Simulation summary

Ti2CO2 (I-4m2), at 8 GPa by BLYP (remark: without LO-TO splitting) -> top optical phonon 725 cm-1
tetragonal Zr3Ag2La2O10 (I4/mmm) by MACE-MPA-0+D3(BJ) (machine-learned potential) (remark: without LO-TO splitting) -> top optical phonon 776 cm-1
trigonal AlIn5Pt3 (P3m1) by MACE-MPA-0 (machine-learned potential) (remark: without LO-TO splitting) -> top optical phonon 207 cm-1
trigonal Pb3C2Ge (P3m1) by PET-OMAD-S (machine-learned potential) (remark: without LO-TO splitting) -> top optical phonon 541 cm-1
cubic TiHfSrPbO6 (F-43m) by MACE-MPA-0 (machine-learned potential) (remark: without LO-TO splitting) -> top optical phonon 796 cm-1
cubic double perovskite TaGaSr2O6, (110) plane strained biaxially by +2% by PBEsol (remark: without LO-TO splitting) -> top optical phonon 829 cm-1
tausonite (TiSrO3), (001) plane strained biaxially by -0.5% by PBE (remark: without LO-TO splitting) -> top optical phonon 519 cm-1; vs measured: unstrained TiSrO3 (cubic perovskite, Pm-3m): highest zone-centre phonon = 544 cm⁻¹ (single crystal, 300 K, infrared ellipsometry)
orthorhombic CdCaF4 (Cmmm) by PBEsol (remark: without LO-TO splitting) -> top optical phonon 444 cm-1
tetragonal NbAs (I4_1md), in the NbP lattice by PET-OMAD-S+D3(BJ) (machine-learned potential) (remark: without LO-TO splitting) -> top optical phonon 362 cm-1; vs measured: unstrained NbAs (body-centred tetragonal, non-centrosymmetric (C4v), I41md): highest zone-centre phonon = 275 cm⁻¹ (single crystal, 300 K, Raman spectroscopy)
SnZrSe3Te, 2D sheet, both in-plane lattice constants changed by +1.5% by PBEsol (remark: without LO-TO splitting) -> top optical phonon 242 cm-1
hexagonal Au5Sr (P6/mmm) by LDA (remark: without LO-TO splitting) -> top optical phonon 207 cm-1
trigonal HgCdTe2 (P3m1), +1.5% biaxial (0001) strain at constant perpendicular cell length by PBEsol (remark: without LO-TO splitting) -> top optical phonon 136 cm-1
trigonal Ga5InP3As3 (P3m1) by GFN1-xTB (tight binding) (remark: without LO-TO splitting) -> top optical phonon 356 cm-1
orthorhombic VZrSi2 (Pmc2_1) by PET-MAD-S 1.6 (machine-learned potential) (remark: without LO-TO splitting) -> top optical phonon 468 cm-1
cubic CdMg3 (Pm-3m) by RPBE (remark: without LO-TO splitting) -> top optical phonon 272 cm-1
MoAl3 (I4/mmm) by PBE (remark: without LO-TO splitting) -> top optical phonon 368 cm-1
AgCuAl (P3m1) by PBEsol (remark: without LO-TO splitting) -> top optical phonon 295 cm-1
Cs2LiLaI6 (Fm-3m) by PBEsol (remark: without LO-TO splitting) -> top optical phonon 210 cm-1
monoclinic Ge2In2STe4 (Cm) by PET-OMAD-S (machine-learned potential) (remark: without LO-TO splitting) -> top optical phonon 231 cm-1
trigonal In2Co2AuNi (P3m1) by SevenNet-0 (machine-learned potential) (remark: without LO-TO splitting) -> top optical phonon 187 cm-1
hexagonal GaInSc2O6 (P-6m2) by SevenNet-0 (machine-learned potential) (remark: without LO-TO splitting) -> top optical phonon 678 cm-1
zinc blende GaAs by MACE-MPA-0 (machine-learned potential) (remark: without LO-TO splitting) -> top optical phonon 247 cm-1; vs measured: highest zone-centre phonon = 267.5 cm⁻¹ (zone-centre TO phonon)
orthorhombic PbCsClI2 (Pmmm) by PET-OMAD-S (machine-learned potential) (remark: without LO-TO splitting) -> top optical phonon 120 cm-1
LiBr (P63mc), on the lattice of LiCl by PBE (remark: without LO-TO splitting) -> top optical phonon 412 cm-1; vs measured: LiBr (Fm-3m): highest zone-centre phonon = 171 cm⁻¹ (film, 295 K, far-infrared transmission minimum)
hexagonal diamond Si (P63/mmc), +0.8% uniaxial strain along [0001] by GFN1-xTB (tight binding) (remark: without LO-TO splitting) -> top optical phonon 437 cm-1; vs measured: unstrained Si (4-layer polytype, P63/mmc): highest zone-centre phonon = 516 cm⁻¹ (powder, Raman at room temperature)
Ce2RuBiO6 (P4/mmm) by SevenNet-0 (machine-learned potential) (remark: without LO-TO splitting) -> top optical phonon 623 cm-1
Bi2Te2Se (R-3m) by PBE+D3(BJ) (remark: without LO-TO splitting) -> top optical phonon 150 cm-1; vs measured: highest zone-centre phonon = 154.6 cm⁻¹ (ordered tetradymite, quintuple layers Te-Bi-Se-Bi-Te, single crystal, 10 K, Raman scattering)
tetragonal FeNaAs (P4/nmm), -2% [001] uniaxial strain by PET-OMat-S (machine-learned potential) (remark: without LO-TO splitting) -> top optical phonon 279 cm-1; vs measured: unstrained FeNaAs (P4/nmm): highest zone-centre phonon = 281 cm⁻¹ (single crystal, polarised Raman scattering)
RhCo (P3m1) by PBE (remark: not the ground state; without LO-TO splitting) -> top optical phonon 276 cm-1
CaCl2-type CaBr2 (Pnnm) by PBEsol (remark: without LO-TO splitting) -> top optical phonon 211 cm-1
tetragonal TaRuSr2O6 (P4/mmm) by MACE-MPA-0 (machine-learned potential) (remark: without LO-TO splitting) -> top optical phonon 657 cm-1
monoclinic FeKTe2 (C2/c) by PET-OMat-S (machine-learned potential) (remark: without LO-TO splitting) -> top optical phonon 247 cm-1